Within AM05, a two-dimensional (2D) nanosheet of GeSe (germanium monoselenide) (biaxial in-plane strain ε = -1.5%) is found to have a strain energy of 3.366 meV per atom and an avg. in-plane σ_2D (tension > 0) of -0.944 N/m.

Experimentally, unstrained LiGeNbO5 (Pnma) has a volume of 12.18 Å³/atom (diffraction). Within PBE, LiGeNbO5 in Pnma (-1.5% uniaxial strain along [100]) is found to have an atomic volume of 12.6 Å^3/atom.

Within PW91, AgAlSb₄O₁₂ in P2/m ([100], [010] shear strain component = +6.75%) is found to have an electronic density of states near the Fermi level (within about 0.4 eV) of 0.066 states/eV per atom.

W₂MoHfSi₅ in Cm was studied in AM05 (remark: doubtful: it includes the strain energy of another functional's geometry), where its formation energy per atom equals -0.36 eV per atom.

Within PBE, TiCo in R3̄m is found to have an electronic density of states near the Fermi level (within about 0.2 eV) of 1.007 states/eV per atom and an average electron speed at the Fermi level of 3.785 10⁵ m/s.

Within PBEsol, a two-dimensional (2D) nanosheet of ZrSSe is found to have a formation energy per atom of -1.46 eV per atom.

RbVBr₃ in P6₃/mmc was studied in PBEsol (remark: doubtful: the run may have ended in a false, metastable or unconverged electronic or spin state), where its magnetic moment per atom equals 0.48 μB per atom.

As measured, LaSb (Fm-3m) has a volume of 34.17 Å³/atom (diffraction). Within TPSS, B1 lanthanum antimonide is found to have an atomic volume of 34.8 Å^3/atom.

As measured, MnRhNiSn (L2_1 Heusler, Fm-3m) at ambient pressure has a saturation moment per atom of 1.01 μB. Within PBE, MnRhNiSn in F4̄3m (external pressure of 15 GPa) is found to have a magnetic moment per atom of 1.02 μB per atom.

SnSi3 in Fmm2 (+3.6% shear strain between [100] and [001]) was studied in PBE, where its calculated band gap equals 0.00 eV.

Experimentally, WC (P-6m2) has a volume of 10.38 Å³/atom (diffraction). WC (tungsten carbide) in R3m was studied in rev-vdW-DF2, where its atomic volume equals 10.5 Å^3/atom.

TaMoN₂ in Pmm2 was studied in r²SCAN, where its electronic density of states near the Fermi level (within about 0.2 eV) equals 0.382 states/eV per atom and its average electron speed at the Fermi level equals 4.501 10⁵ m/s.

Ti₆CN₅ in P3̄m1 (lattice parameters set to Hf₆CN₅ values) was studied in PBE, where its electronic density of states near the Fermi level (within about 0.4 eV) equals 0.529 states/eV per atom.

Within GW (G0W0 from LDA), CdI2-type hafnium disulphide (uniaxially strained by +1% along [11̄00]) is found to have a calculated direct gap E_g,dir of 2.821 eV.

Within PBE, In2GaAlO6 in Cm is found to have an electron effective mass of 0.22 m_e.

Within LDA, a two-dimensional (2D) nanosheet of InGaSSe (biaxial in-plane strain ε = +3%) (remark: doubtful) is found to have a conduction band minimum below the vacuum level of 5.02 eV.

LiCu₂VF₇ in C2/c was studied in PBE+U, where its unit cell dimension a equals 11.59 angstrom, its b equals 7.563 angstrom, its c-axis lattice parameter equals 7.514 angstrom and its lattice angle β of the conventional cell equals 118.8 degrees.

Within PET-MAD-S 1.6 (machine-learned potential), Ge₄WPbO₈ in P2/m (remark: without LO-TO splitting) is found to have a highest Γ-point phonon frequency of 792 1/cm.

Within PBEsol, MgO (magnesia) in R3̄m is found to have an electron effective mass of 0.40 m_e.

Within PBEsol, LaFe3Si2 in P6/mmm is found to have a magnetic moment per atom of 0.52 μB per atom.

Sc₃GaO₆ in R3 (external pressure of 12 GPa) was studied in PBE0, where its calculated band gap equals 7.26 eV.

Experiment gives GaSe (ε, P-6m2) a smallest direct gap of 2.13 eV (single crystal, 4.2 K, magneto-optical absorption). Within HSE06@PBE, GaSe (gallium(II) selenide) in C2/m is found to have a calculated direct gap E_g,dir of 2.185 eV.

In₂Te₅ (diindium pentatelluride) in I4/m was studied in PBEsol (remark: doubtful), where its mean clamped-ion dielectric constant equals 16.25 and its long-wavelength index of refraction (isotropic average) equals 4.032.

Mo₃Re in P4/mmm was studied in PBEsol, where its atomic volume equals 15.2 Å^3/atom.

ZrGeO₄ (zirconium germanate) in Cmmm was studied in LDA, where its minimum optical phonon frequency ω_min at the Γ point (imaginary modes negative) equals 118.2 1/cm.

ordered NiSi₀.₂₅Ge₀.₇₅ in Pm (+2% biaxial strain parallel to (001)) was studied in PET-OMAD-S (machine-learned potential), where its strain energy equals 6.799 meV per atom and its average in-plane normal stress (+ tensile, − compressive) equals 4.111 GPa.

Ti₂Zr₂MoC₅ in R3m was studied in MACE-MPA-0 (machine-learned potential), where its atomic volume equals 11.4 Å^3/atom.

Within PBEsol, In₂GaSb₃ in Imm2 is found to have a compression modulus of 45 GPa.

Within PBEsol, IrNiGeSi in Pmc21 (-0.5% uniaxial strain along [010]) is found to have an electronic density of states near the Fermi level (within about 0.2 eV) of 0.342 states/eV per atom, a strain energy of 0.118 meV per atom and a stress along the uniaxial loading direction (positive for tension) of -0.696 GPa.

GaAlB₂N₄ in Cm (+3% axial strain along [001] at fixed cross-section) was studied in PBEsol, where its mean NN distance equals 1.678 angstrom, its d_min(B–first shell) equals 1.538 angstrom and its maximum first-shell bond length around boron equals 1.726 angstrom.

Within LDA, ordered W₀.₅Mo₀.₅Se₂ in P6̄m2 (remark: doubtful: it includes the strain energy of another functional's geometry) is found to have a formation energy per atom of -0.66 eV per atom.

Within LDA, Au₂PbPAs in Amm2 (lattice parameters set to Au₂PbPSb values) is found to have an electronic density of states near the Fermi level (within about 0.2 eV) of 0.449 states/eV per atom.